According to DFT-PBEsol, La3Pd6Zn2Al (space group P-3m1) (remark: without LO-TO splitting) has an ω_max(Γ) of 355 cm⁻¹. At the DFT-PBEsol level, Sc4O (space group Cmce) shows a bulk modulus B of 76 GPa. According to rev-vdW-DF2, VSn₃Se₈ (space group P-3m1, No. 164) has a mean atomic volume of 24.5 Å³ per atom. According to DFT-r2SCAN, MgVO3 (space group Cmcm) has a net magnetic moment μ of 0.20 μB/atom. According to HSEsol, Pb substituting for Ge in CaMnGe₂O₇ (space group C2, No. 5) (substitution level 1/6) has a computed widest DOS gap near the Fermi level EF of 2.744 eV, a computed HOMO-LUMO gap of 2.744 eV, a net spin magnetisation per cell of 9 μ_B and a maximum spin magnetic moment on a single atom of 2.717 μ_B. According to PET-MAD-S 1.6 (machine-learned potential), neutral Ir on the Ge site (5-fold site) in IrGe₂ (space group C2/m, No. 12) (36-atom cell, Ge-rich growth conditions) has a ΔEf of 1.79 eV. At the DFT-r2SCAN level, the (100) surface plane of ordered In₀.₅Al₀.₅S (space group C2, No. 5) (film thickness 5.0 Å) shows an ionization energy of 5.87 eV. At the DFT (LDA) level, a neutral O interstitial in Ba2SrAu6 (space group P-31m) (27-atom cell) (remark: doubtful: the average over energy may be far from the value at the Fermi level itself, and can even change the other way) shows a density of states within about 0.4 eV of the Fermi energy of 0.284 states/eV per atom. At the DFT-PBEsol level, a neutral missing C atom in Ti₂GaC (space group R-3m, No. 166) (28-site supercell, all Δμ = 0 relative to the elemental phases) shows a ΔEf of 3.17 eV. At the DFT (LDA) level, a (110) film of MgAg2Cu (about 11 Å thick, with Cd for the outermost Ag) (remark: doubtful) shows a vacuum work function of 4.14 eV. At the DFT-HSE06 level, a (10-11) film of BaFe₂H₆ (≈9-Å-thick layer with the outermost H substituted by F, indices in the ordered crystal's lattice basis) shows a vacuum work function of 4.13 eV. At the BEEF-vdW level, Ta substituting for vanadium (next to 4 Co, 6 Ga and 4 V) in V₃Co₂Ga₂ (space group R-3m, No. 166) (substitution level 1/12) (remark: doubtful: it includes the strain energy of another functional's geometry) shows a ΔE_sub of 0.76 eV. Measurements on Fe (α (bcc), Im-3m) find a mean surface energy of 2.2 J/m². At the DFT-PBEsol level, the (001) surface of A15 Fe (space group Pm-3n) (7.2 Å film) shows a surface energy σ of 2.87 J/m^2. At the DFT-r2SCAN level, Zr3Ir (space group Pm-3n) shows a density of states within about 0.4 eV of the Fermi energy of 1.149 states/eV per atom. At the DFT-HSE06 level, Al substituting for vanadium in MgV₂P₂O₁₀ (space group C2/m, No. 12) (substitution level 1/6) (remark: doubtful) shows a computed widest DOS gap near the Fermi level EF of 2.539 eV. At the DFT-r2SCAN level, a neutral missing Ge atom (site 2 of 2) in La₈Ge₅As (space group I-4, No. 82) (supercell size: 28 atoms) shows an average outward breathing displacement of the defect's nearest neighbours of 0.065 Å and a maximum host-atom displacement of 0.144 Å. According to PBEsol+SOC, Sn substituting for Cu in B2 PdCu (space group Pm-3m) (1 in 16) has a density of states within about 0.4 eV of the Fermi energy of 0.645 states/eV per atom. According to DFT-r2SCAN, neutral Zn on the Sc site in Ca₃Sc₃ZnS₈ (space group R-3m, No. 166) (supercell size: 60 atoms) (remark: doubtful) has a density of states within about 0.4 eV of the Fermi energy of 0.232 states/eV per atom. At the BEEF-vdW level, ZrTe₅ (space group Cmcm, No. 63) shows a computed HOMO-LUMO gap of 0.056 eV. According to DFT (LDA), a sheet of Y₂O₂BrI (space group P4mm, No. 99) (1-layer slab) has a formation energy from the elements of -3.24 eV per atom. According to DFT-HSE06, Mg₄CoRh₃Si₂ (space group Amm2, No. 38) has a density of states within about 0.4 eV of the Fermi energy of 0.327 states/eV per atom. According to WC, Ti₄AgC₃ (space group P6₃/mmc, No. 194) has a density of states within about 0.4 eV of the Fermi energy of 0.475 states/eV per atom. When USb (Fm-3m) is measured, the volume is 29.66 Å³/atom (diffraction). At the DFT-PBEsol level, USb (space group Fm-3m) shows a mean atomic volume of 28.3 Å³ per atom. At the DFT-PBEsol level, a neutral missing In atom (14-fold site) in Rh₂In₅ (space group C2/m, No. 12) (supercell size: 28 atoms) shows a density of states within about 0.4 eV of the Fermi energy of 0.344 states/eV per atom.